With PBEsol, we obtain for WTaIrPt (space group Pmm2) (at 8 GPa) an atomic volume of 14.9 A^3/atom.
Calculations on orthorhombic NiAgCuIn (space group No. 47) with SevenNet-0 (machine-learned potential) yield an atomic volume of 15.3 A^3/atom.
Calculations on tetragonal Fe2CoPd (space group No. 123) (ε_biax = -1.2% in the (001) plane) with PET-OMat-S (machine-learned potential) yield an atomic volume of 12.6 A^3/atom.
As measured, unstrained LaAlO3 (R-3c) has a volume of 11.05 Å³/atom (diffraction). Calculations on rhombohedral lanthanum aluminate (+1% axial strain in the [0001] direction) with SevenNet-l3i5+D3(BJ) (machine-learned potential) yield an atomic volume of 11.0 A^3/atom.
Calculations on monoclinic NaLiTaNbO6 (space group No. 5) (ε_biax = -2% in the (100) plane) with PBE yield an atomic volume of 13.0 A^3/atom.
With PBEsol, we obtain for tetragonal Pb2ZrTiO6 (PZT 50/50) (space group No. 99) an atomic volume of 13.5 A^3/atom.
In experiments on unstrained CoSi2 (Fm-3m), the volume is 12.87 Å³/atom (diffraction). Calculations on fluorite-type cobalt disilicide (space group No. 225) (ε_biax = -0.8% in the (001) plane) with MACE-MPA-0 (machine-learned potential) yield an atomic volume of 12.9 A^3/atom.
Calculations on orthorhombic HfTi3Si8 (space group No. 38) with PBEsol yield an atomic volume of 14.5 A^3/atom.
Measurements on unstrained LiBGeO4 (I-4) find a volume of 9.99 Å³/atom (diffraction). Calculations on tetragonal LiBGeO4 (space group No. 82) (ε_biax = -2.4% in the (001) plane) with r2SCAN+D3(BJ) yield an atomic volume of 9.6 A^3/atom.
Calculations on NbIrAl2 (space group I-4m2) with MACE-MPA-0 (machine-learned potential) yield an atomic volume of 15.5 A^3/atom.
Experimentally, unstrained NaNO2 (Imm2) has a volume of 13.83 Å³/atom (diffraction). Calculations on orthorhombic NaNO2 (sodium nitrite) (space group No. 44) (-1.6% axial strain in the [001] direction) with PBEsol yield an atomic volume of 13.1 A^3/atom.
With MACE-MPA-0 (machine-learned potential), we obtain for orthorhombic MgCd3O4 (space group No. 38) an atomic volume of 16.5 A^3/atom.
With PET-OMat-S (machine-learned potential), we obtain for monoclinic TiSiC2 (space group No. 8) (ε_biax = +2.4% in the (001) plane) an atomic volume of 12.2 A^3/atom.
Calculations on BaHfH6 (space group C2/m) with LDA yield an atomic volume of 9.0 A^3/atom.
Calculations on Al4NPAs2 (space group R3m) with r2SCAN yield an atomic volume of 18.9 A^3/atom.
Measurements on Os (P63/mmc) at ambient pressure find a volume of 13.99 Å³/atom (diffraction). With r2SCAN, we obtain for hexagonal close-packed osmium (5 GPa) an atomic volume of 13.9 A^3/atom.
Calculations on orthorhombic GeBi2S2Te2 (space group No. 44) with r2SCAN yield an atomic volume of 30.6 A^3/atom.
Experimentally, SiO2 (P3221) has a volume of 12.57 Å³/atom (diffraction). With PBEsol+D3, we obtain for alpha-quartz silica (space group No. 154) an atomic volume of 11.7 A^3/atom.
With PET-OMat-S (machine-learned potential), we obtain for Mn3PtNi2Sb3 (space group P3m1) an atomic volume of 18.3 A^3/atom.
With PBEsol, we obtain for hexagonal TlGeN2 (space group No. 194) (3 GPa) an atomic volume of 15.5 A^3/atom.
With PBE+D3(BJ), we obtain for Sn4Se5S3 (space group Cm) an atomic volume of 24.5 A^3/atom.
Calculations on orthorhombic HfZrGe2O8 (space group No. 47) with r2SCAN+rVV10 yield an atomic volume of 11.1 A^3/atom.
With WC, we obtain for monoclinic Ga2AlAs3 (space group No. 8) an atomic volume of 23.2 A^3/atom.
With r2SCAN, we obtain for HfTi3O8 (space group C2/m) an atomic volume of 10.9 A^3/atom.